Simulation summary

[PBE+D2] GaAlO₃ (space group Cm): mean electron mass = 0.32 m_e
[PBEsol] WMoN₂ (space group Pmc2₁): longest distance from W to its first shell of neighbours = 2.180 Å
[PBE] LiMn₂N₂F₂ (space group Cm) (remark: not the ground state): volume = 11.6 Å³/atom
[PBE0@PBE] WMoSe₄, two-dimensional crystal: electron affinity = 2.97 eV
[PBE] SbP (antimony monophosphide), two-dimensional crystal (remark: doubtful): ionization energy = 4.28 eV
[PET-OMat-S (machine-learned potential)] HfTaC₂ (space group P4̄m2): bulk modulus = 187 GPa
[LDA] PbTiBr₆, two-dimensional crystal, +3.2% uniaxial strain along the shortest lattice vector, other dimensions fixed: mean electron mass = 2.75 m_e
[r2SCAN] PbAu₂O₄ (space group I4₁/a): density = 10.98 g/cm³, mean distance to the nearest neighbour = 2.103 Å, lattice constant a = 6.267 Å, lattice constant c = 10.25 Å, mean distance from the Pb site to its 8 nearest neighbours = 2.656 Å
[PBEsol] ScSb₃Se₃Te₃, two-dimensional crystal: electron affinity = 4.51 eV
[PBEsol] PdNi₃Ge₂Si₂ (space group Pm): lattice constant a = 5.336 Å, lattice constant b = 3.408 Å, lattice constant c = 5.814 Å, density = 7.601 g/cm³, mean distance to the nearest neighbour = 2.325 Å, β of the conventional cell = 90.44 °
[r2SCAN+rVV10] MgSnO2 (space group P4mm): calculated smallest direct gap = 2.279 eV
[PBE] alpha-disodium disulfide: volume = 22.9 Å³/atom; vs observed: NaS (R-3m): volume = 26.23 Å³/atom (diffraction)